Computed values

[revPBE] NbSbO4 in Pna21: electronic permittivity = 5.61
[HSEsol] hexagonal Pd2Ge in P-62m: volume = 14 Å³/atom
[DFT (PBE)] ferrite (Fe): bulk modulus = 197 GPa [lab value: bulk modulus 170 GPa (isothermal)]
[r²SCAN0] FeSi-type MnSi: lattice constant a = 4.805 Å [lab value: a = 4.557 Å (cubic)]
[r²SCAN+D3] Pd(IO3)2 in Pbca: lattice constant a = 5.889 Å, lattice constant b = 6.005 Å, lattice constant c = 14.904 Å [lab value: a = 5.839, b = 6.037, c = 15.071 Å (293 K, diffraction, on the paper's own axes)]
[HSE06+D3] manganese boride (MnB4) in P21/c: isotropic shear modulus = 292 GPa, isotropic Young's modulus = 664 GPa, isotropic Poisson's ratio = 0.136, elastic constant C11 = 611 GPa, elastic constant C12 = 84.7 GPa, elastic constant C13 = 121 GPa
[revPBE] BaMn2P2 in I4/mmm: volume = 21 Å³/atom [lab value: volume 21.29 Å³/atom (diffraction)]
[DFT (r2SCAN)] Ce-Pt compound CePt in Cmcm: spin moment of Ce = 0.94 μB
[r²SCAN+D3] alpha-BeH2: computed band gap = 5.9 eV
[HSEsol] delafossite CuInO2: lattice constant a = 3.279 Å, lattice constant c = 17.178 Å [lab value: a = 3.292, c = 17.388 Å (diffraction)]
[r²SCAN+rVV10] Na2CdGe2S6 in Cc: formation energy = -0.8 eV/atom
[DFT-LDA] CsSbS2 in P21/c: volume = 30 Å³/atom [lab value: volume 32.64 Å³/atom (diffraction)]
[hybrid DFT (HSE06)] cesium palladium selenide (Cs2PdSe8) in I41/acd: computed band gap = 2.2 eV
[revPBE+D3] zinc tungsten oxide (ZnWO4) in P2/c: elastic constant C33 = 272 GPa, elastic constant C44 = 62.6 GPa, elastic constant C66 = 23.0 GPa
[DFT (r2SCAN)] antiferroelectric orthorhombic PbHfO3, crystal structure from r2SCAN with D4 dispersion: electronic permittivity = 5.56
[G₀W₀@r²SCAN+U with spin-orbit coupling] rock-salt MnS, with r2SCAN cell and atomic positions: computed band gap = 3.6 eV
[LC-ωPBE] Rh2S3 in Pbcn, on the r2SCAN structure: computed band gap = 5.4 eV [lab value: band gap 0.8 eV (300 K, thermal activation)]
[DFT (r2SCAN)] ReCl3 in R-3m: volume = 28 Å³/atom [lab value: volume 26.13 Å³/atom (diffraction)]
[MS2] Heusler Cu2NiSn: volume = 13 Å³/atom [lab value: volume 13.26 Å³/atom (diffraction)]
[revTPSS] iron oxide (Fe4O5) in Cmcm: volume = 10 Å³/atom [lab value: volume 9.94 Å³/atom (diffraction)]
[LAK] Ca5(BO3)3F in Cm: lattice constant a = 8.143 Å, lattice constant b = 16.089 Å, lattice constant c = 3.545 Å, cell angle β = 100.76 degrees [lab value: a = 8.129, b = 16.051, c = 3.539 Å (diffraction structure determination, on the paper's own axes)]
[HSE06 with spin-orbit coupling] Li2CdGeS4 in Pmn21, on the r2SCAN structure: computed least direct gap = 3.45 eV [lab value: band gap 3.05 eV (powder, diffuse reflectance)]
[revPBE] Bi4O3(BO3)2 in P21/c: computed band gap = 3.0 eV [lab value: band gap 3.02 eV]
[optB86b-vdW] InCl3 in C2/m: formation energy = -1.3 eV/atom [lab value: formation enthalpy -1.392 eV/atom (298 K)]